DFT results

Cd₂Cu₂N [P4/mmm], at 6 GPa
functional: PET-MAD-S 1.6 (machine-learned potential)
volume: 14.1 Å3/atom

SnSSe, two-dimensional crystal, uniaxial ε = +2.4% along the shortest lattice translation
functional: optB88-vdW
remark: doubtful
electron affinity χ: 6.13 eV

W₃Ta₂Ge₅Si₅ [Cm], uniaxial strain ∥ [010]: -2.4%
functional: DFT (PBEsol)
volume: 14.3 Å3/atom

NiSbTe₄ [P2/m]
functional: DFT (PBE)
mean density of states in a window of roughly ±0.2 eV centred on EF: 0.615 states/eV per atom

Co₃Cu₅ [P-6m2], at 12 GPa
functional: DFT (r2SCAN)
mean density of states in a window of roughly ±0.2 eV centred on EF: 0.778 states/eV per atom
spin polarization near the Fermi level: -64.55 %
maximum atom-resolved spin moment: 1.789 Bohr magnetons

Li16TaNbP8O [R3], +0.5% biaxial strain in the (0001) plane
functional: DFT (PBEsol)
unit-cell parameter a: 7.047 Å
lattice parameter c: 29.75 Å
mass density: 2.526 g/cm^3
avg. NN distance rNN: 2.339 Å
minimum first-shell distance around Nb: 2.355 Å
longest Nb–neighbour distance in the first coordination sphere: 2.367 Å

AlSc₂Sb₃ [P-6m2]
functional: PET-OMat-S (machine-learned potential)
frequency of the lowest Γ-point optical mode (negative values denote imaginary frequencies): 51.43 cm-1

ZnHg₂Cd₂S₅ [Imm2]
functional: DFT (PBEsol)
mh* (harmonic average over directions): 0.142 m0

ScLuTi2O6 [P-3m1], +2.4% biaxial strain in the (10-10) plane, other dimensions held
functional: vdW-DF-C09
magnetic moment: 0.11 μ_B/atom

MoCrN₂ [P-3m1]
functional: revPBE
remark: without LO-TO splitting
maximum zone-center phonon frequency (no LO-TO splitting): 619 cm-1

Li₃Na₃P₂ [P3m1]
functional: DFT (PBE)
me*: 0.17 m0

GeSi₅ [P3m1]
functional: GFN1-xTB (tight binding)
bulk elastic modulus: 83 GPa

2H-SiGe, uniaxial strain ∥ [0001]: -3.6%
functional: HSE03
calculated Eg^dir: 0.461 eV

Zr2HfN3 [P-3m1]
functional: DFT (r2SCAN)
mean density of states in a window of roughly ±0.2 eV centred on EF: 0.300 states/eV per atom

InAlN2 [P3m1], +1% uniaxial strain along [0001]
functional: DFT (PBEsol)
remark: without LO-TO splitting
maximum zone-center phonon frequency (no LO-TO splitting): 697 cm-1

CsCl-type LiAg [Pm-3m]
functional: DFT (PBE)
c44: 30.23 GPa

Al₂ScN₃ [P3m1], under biaxial strain of +2% in the (0001) plane, other dimensions fixed
functional: PBE0
calculated Eg^dir: 4.996 eV

ZrHf₂S₄Se₂, two-dimensional crystal, uniaxial ε = +3.2% along the shortest lattice translation
functional: DFT (r2SCAN)
ionization potential (IP): 6.46 eV

Na₃PSe₃ [P2₁3]
functional: PET-OMAD-S (machine-learned potential)
remark: without LO-TO splitting
maximum zone-center phonon frequency (no LO-TO splitting): 348 cm-1

Sn₂Au₃Ni₃ [Amm2]
functional: r2SCAN+rVV10
remark: doubtful: it includes the strain energy of another functional's geometry
formation energy per atom: 0.05 eV per atom

CrTa₄C₅ [R-3m], under biaxial strain of -1.5% in the (10-10) plane, other dimensions fixed
functional: PET-OMat-S (machine-learned potential)
E(ε) − E(0): 10.29 meV/atom
mean in-plane normal stress in the tension-positive convention: -10.77 GPa

NbHfB₄ [P6/mmm]
functional: WC
mean density of states in a window of roughly ±0.2 eV centred on EF: 0.226 states/eV per atom

B₄SbAs₂P [P-42m]
functional: DFT (PBE)
remark: without LO-TO splitting
maximum zone-center phonon frequency (no LO-TO splitting): 742 cm-1

delafossite silver aluminate [R-3m]
functional: DFT (PBEsol)
frequency of the lowest Γ-point optical mode (negative values denote imaginary frequencies): 100.0 cm-1
mean clamped-ion dielectric constant: 5.951
isotropically averaged refractive index n(λ → ∞): 2.439

löllingite-type ruthenium diarsenide
functional: DFT (LDA)
unit-cell parameter a: 5.406 Å
b lattice parameter: 6.141 Å
lattice parameter c: 2.954 Å
mass density: 8.498 g/cm^3
avg. NN distance rNN: 2.423 Å
experiment: a = 5.41, b = 6.17 Å (on the paper's own axes), density 8.25 g/cm³ (anduoite (marcasite type))

W₂Se₃S, two-dimensional crystal, εxx = +3%, other strain components zero, x ∥ shortest lattice vector
functional: WC
electron affinity χ: 4.02 eV

TlScS₂ [P6₃/mmc], ε_biax = +1.2% in the (10-10) plane
functional: DFT (PBE)
remark: doubtful
me*: 1.78 m0

Co₂Rh [P-3m1], ε_biax = -1% in the (0001) plane
functional: SevenNet-l3i5 (machine-learned potential)
volume: 11.9 Å3/atom

InAl₂Ni [P2/m], under biaxial strain of +2.4% in the (001) plane, other dimensions fixed
functional: DFT (PBE)
mean in-plane normal stress in the tension-positive convention: 3.563 GPa

rutile germanium dioxide, uniaxial strain ∥ [001]: +0.75%
functional: DFT (PBEsol)
remark: without LO-TO splitting
maximum zone-center phonon frequency (no LO-TO splitting): 816 cm-1
experiment: unstrained GeO2 (rutile, P42/mnm): highest zone-centre phonon 870 cm⁻¹ (B2g Raman)

OsEuC₂ [Cmcm]
functional: PBE+U
formation energy per atom: 0.12 eV per atom

InTaS₂ [P-6m2]
functional: PW91
mean density of states in a window of roughly ±0.2 eV centred on EF: 0.370 states/eV per atom
mean Fermi speed: 5.063 10⁵ m/s